Calculations on WTiO4 in #65 ((010)-plane biaxial strain: +3%) with LDA yield a density of states within about 0.2 eV of the Fermi level of 0.674 states/eV per atom. Calculations on a sheet of GeSb2SeTe3 with r2SCAN (remark: without LO-TO splitting) yield a highest zone-center phonon frequency of 187 cm-1. Calculations on InGaBi2 in #115 with LDA (remark: without LO-TO splitting) yield a highest zone-center phonon frequency of 179 cm-1. Calculations on Cs2LuAgI6 in #225 with PBE0@PBE yield a calculated smallest direct gap of 4.027 eV. Calculations on ZnTe in F-43m (+2.4% biaxial strain in the (001) plane, other dimensions held) with PBE yield an energy relative to the unstrained cell of 9.158 meV/atom and a mean in-plane stress, positive in tension of 2.077 GPa. With PBE+D3(BJ), we obtain for WMo3S8 in #25 (remark: doubtful) a mean electron effective mass of 0.69 m_e. With PBE, we obtain for PtCoNi2 in #160 (fixed PtPdNi2 cell) a Drude plasma energy (along c) of 4.806 eV, a resistivity times mean free path, ρλ (mean over directions) of 6.359 10⁻¹⁶ Ω m², a resistivity times mean free path, ρλ (in the basal plane) of 5.401 10⁻¹⁶ Ω m² and a resistivity times mean free path, ρλ (along c) of 9.855 10⁻¹⁶ Ω m². Calculations on ErMg2 in P63/mmc with PET-OMat-S (machine-learned potential) yield a volume of 25.4 Å³/atom. Experiment gives it a volume of 25.20 Å³/atom (diffraction). Calculations on CaMg2As2 in #164 with PBEsol (remark: without LO-TO splitting) yield a highest zone-center phonon frequency of 278 cm-1. With LDA, we obtain for P in Cmce (+1% biaxial strain in the (010) plane) a density of states within about 0.2 eV of the Fermi level of 0.046 states/eV per atom, an energy relative to the unstrained cell of 1.831 meV/atom and a mean in-plane stress, positive in tension of 1.690 GPa. With PBEsol, we obtain for diindium monoxide in #224 (remark: without LO-TO splitting) a highest zone-center phonon frequency of 314 cm-1. With EAM (force field), we obtain for PtAl2 in I4/mmm a volume of 15.7 Å³/atom. In the lab, PtAl2 (Fm-3m) shows a volume of 17.20 Å³/atom (diffraction). With PBEsol, we obtain for Hf5CN4 in #166 ((0001)-plane biaxial strain: +1.5%) a density of states within about 0.2 eV of the Fermi level of 0.278 states/eV per atom, an energy relative to the unstrained cell of 8.204 meV/atom and a mean in-plane stress, positive in tension of 7.647 GPa. Calculations on GaAlN2 in #156 (ε_[1-100] = +1.5%, uniaxial) with mBJ yield a calculated band gap of 3.89 eV. With PBEsol, we obtain for cubic lead hafnium oxide in #221 a shear modulus (Hill average) of 92.81 GPa, a Young's modulus (Hill average) of 237.9 GPa, an elastic constant C11 of 357.8 GPa, an elastic constant C12 of 93.15 GPa and an elastic constant C44 of 72.96 GPa. With WC, we obtain for rutile TiO2 in P42/mnm (-0.75% uniaxial strain along [001]) an energy relative to the unstrained cell of 0.709 meV/atom and a uniaxial stress, positive in tension of -2.964 GPa. With PBE, we obtain for Li2Si2O5 in Ccc2 (remark: doubtful) a hole mass (harmonic mean over directions) of 3.865 m_e. Calculations on ZrMoN2 in P-6m2 (+1% biaxial strain in the (10-10) plane) with r2SCAN yield a density of states within about 0.2 eV of the Fermi level of 0.322 states/eV per atom, an energy relative to the unstrained cell of 3.158 meV/atom and a mean in-plane stress, positive in tension of 4.970 GPa. With PBE, we obtain for Mn2STe in #6 (ε_[100] = +1.5%, uniaxial) (remark: doubtful: the gap is so narrow that the bands may be inverted) a mean electron effective mass of 3.62 m_e. Calculations on hexagonal moly disilicide with PBEsol yield a formation energy of -0.58 eV/atom. Experimentally, MoSi2 (tetragonal, I4/mmm) has a formation enthalpy of -131.5 kJ/mol. With HSE06@PBE, we obtain for CdZnTe2 in #115 a calculated smallest direct gap of 1.730 eV. With PBEsol, we obtain for orthorhombic magnesium germanium nitride a volume of 11.8 Å³/atom. With PBE, we obtain for K2NiF4-type Sr2HfO4 ((100)-plane biaxial strain: +0.8%) a volume of 15.7 Å³/atom. With PET-OMat-S (machine-learned potential), we obtain for CuNi2AgAl4 in #123 (remark: without LO-TO splitting) a highest zone-center phonon frequency of 318 cm-1.